Calculated properties

With DFT-PBEsol, we obtain for intermetallic Mn3FeAl4 (space group P4/mmm, no. 123) a lattice parameter along the a axis of 2.832 angstrom, a c-axis length of 12.19 angstrom, a density of 5.582 g cm⁻³ and an average nearest-neighbor distance ⟨dNN⟩ of 2.498 angstrom.
With DFT-r2SCAN, we obtain for intermetallic Rh3PtCu4 (space group P2/m, no. 10) (at 4 gigapascals) a lattice parameter along the a axis of 5.310 angstrom, a b of 2.668 angstrom, a c-axis length of 7.206 angstrom, a density of 12.33 g cm⁻³, an average nearest-neighbor distance ⟨dNN⟩ of 2.565 angstrom and a d_min(Cu–first shell) of 2.531 angstrom.
With r2SCAN+D3(BJ), we obtain for C2As2F12N2Te4 (space group P21/c, no. 14) (at 4 gigapascals) a lattice parameter along the a axis of 5.948 angstrom, a b of 9.961 angstrom, a c-axis length of 12.53 angstrom, a density of 4.500 g cm⁻³, an average nearest-neighbor distance ⟨dNN⟩ of 1.795 angstrom and a d_min(C–first shell) of 1.155 angstrom.
With r2SCAN+D3(BJ), we obtain for C6H4BrNO (space group P21) a lattice parameter along the a axis of 7.451 angstrom, a b of 3.828 angstrom, a c-axis length of 11.29 angstrom, a density of 2.002 g cm⁻³, an average nearest-neighbor distance ⟨dNN⟩ of 1.213 angstrom and a ∠(a, c) of the conventional cell of 106.6 deg. In the lab, it shows a = 6.436, b = 3.837, c = 12.878 Å (single crystal, 100 K, single-crystal diffraction, on the paper's own axes).
Calculations on TiPtSi (space group P-62m) with DFT-r2SCAN yield a lattice parameter along the a axis of 6.386 angstrom, a c-axis length of 3.780 angstrom, a density of 10.11 g cm⁻³ and an average nearest-neighbor distance ⟨dNN⟩ of 2.493 angstrom.
With DFT-PBEsol, we obtain for intermetallic UCo2Ni2Sn (space group Imm2, no. 44) (+1.2% (100) biaxial strain) a lattice parameter along the a axis of 4.736 angstrom, a b of 5.009 angstrom, a c-axis length of 6.981 angstrom, a density of 11.87 g cm⁻³, an average nearest-neighbor distance ⟨dNN⟩ of 2.531 angstrom and a d_min(Sn–first shell) of 2.810 angstrom.
With r2SCAN+D3(BJ), we obtain for C6H4S4 (space group P21/c, no. 14) (at 6 gigapascals) a lattice parameter along the a axis of 12.80 angstrom, a b of 3.520 angstrom, a c-axis length of 16.94 angstrom, a density of 2.224 g cm⁻³, an average nearest-neighbor distance ⟨dNN⟩ of 1.301 angstrom and a d_min(C–first shell) of 1.075 angstrom.
Calculations on GeBi2Te4 (space group R-3m, no. 166) (uniaxial [11-20] strain of -2.4%) with r2SCAN+rVV10 yield a lattice parameter along the a axis of 4.322 angstrom, a c-axis length of 42.48 angstrom, a density of 7.367 g cm⁻³, an average nearest-neighbor distance ⟨dNN⟩ of 3.009 angstrom, a d_min(Bi–first shell) of 3.034 angstrom and a distance from bismuth to the furthest atom in its first coordination sphere of 3.254 angstrom. Measurements on unstrained GeBi2Te4 (R-3m) find a = 4.318, c = 41.217 Å (300 K, powder XRD). Measurements on unstrained GeBi2Te4 (hexagonal, R-3m) find a density of 7.54 g/cm³.
With DFT-r2SCAN, we obtain for SnGeSe2 (space group C2/m, no. 12) (uniaxial [0001] strain of -2%) a lattice parameter along the a axis of 7.159 angstrom, a b of 4.135 angstrom, a c-axis length of 7.025 angstrom, a density of 5.929 g cm⁻³, an average nearest-neighbor distance ⟨dNN⟩ of 2.871 angstrom and a d_min(Sn–first shell) of 2.967 angstrom.
With r2SCAN+rVV10, we obtain for NbMoTe4 (niobium molybdenum telluride) (space group Amm2, no. 38) (uniaxial [100] strain of +0.8%) a lattice parameter along the a axis of 3.686 angstrom, a b of 13.84 angstrom, a c-axis length of 6.243 angstrom, a density of 7.293 g cm⁻³, an average nearest-neighbor distance ⟨dNN⟩ of 2.741 angstrom and a d_min(Nb–first shell) of 2.784 angstrom.
With DFT-HSE06, we obtain for Si3C4 (space group C2/m, no. 12) a lattice parameter along the a axis of 13.18 angstrom, a b of 3.001 angstrom, a c-axis length of 7.579 angstrom, a density of 3.179 g cm⁻³, an average nearest-neighbor distance ⟨dNN⟩ of 1.704 angstrom and a ∠(a, c) of the conventional cell of 112.8 deg.
Calculations on Ga3Al5P7As (space group R3m, no. 160) (+1.5% (0001) biaxial strain) with DFT-HSE06 yield a lattice parameter along the a axis of 3.939 angstrom, a c-axis length of 75.58 angstrom, a density of 3.118 g cm⁻³, an average nearest-neighbor distance ⟨dNN⟩ of 2.376 angstrom, a d_min(Ga–first shell) of 2.373 angstrom and a distance from gallium to the furthest atom in its first coordination sphere of 2.399 angstrom.
Calculations on intermetallic Ru2CoPt4Cu (space group P4/mmm, no. 123) (-0.5% (001) biaxial strain) with DFT-PBEsol yield a lattice parameter along the a axis of 3.769 angstrom, a c-axis length of 7.679 angstrom, a density of 16.82 g cm⁻³, an average nearest-neighbor distance ⟨dNN⟩ of 2.665 angstrom, a d_min(Co–first shell) of 2.665 angstrom and a distance from cobalt to the furthest atom in its first coordination sphere of 2.675 angstrom.
With DFT-HSE06, we obtain for Ba2LaRuO6 (barium lanthanum ruthenium oxide) (space group R-3, no. 148) a lattice parameter along the a axis of 6.059 angstrom, a c-axis length of 14.64 angstrom, a density of 6.537 g cm⁻³, an average nearest-neighbor distance ⟨dNN⟩ of 2.154 angstrom, a d_min(O–first shell) of 1.950 angstrom and a distance from oxygen to the furthest atom in its first coordination sphere of 1.950 angstrom.
Calculations on VCoGe (space group Pnma) (-2.4% biaxial strain in the (001) plane) with DFT-r2SCAN yield a lattice parameter along the a axis of 5.879 angstrom, a b of 3.544 angstrom, a c-axis length of 7.052 angstrom, a density of 8.250 g cm⁻³, an average nearest-neighbor distance ⟨dNN⟩ of 2.352 angstrom and a d_min(Co–first shell) of 2.281 angstrom.
With DFT-r2SCAN, we obtain for Y3C2 (space group R-3m) (at 5 GPa) a lattice parameter along the a axis of 3.565 angstrom, a c-axis length of 27.12 angstrom, a density of 4.851 g cm⁻³, an average nearest-neighbor distance ⟨dNN⟩ of 2.404 angstrom and a mean first-shell distance ⟨R⟩ for the Y site of 2.474 angstrom.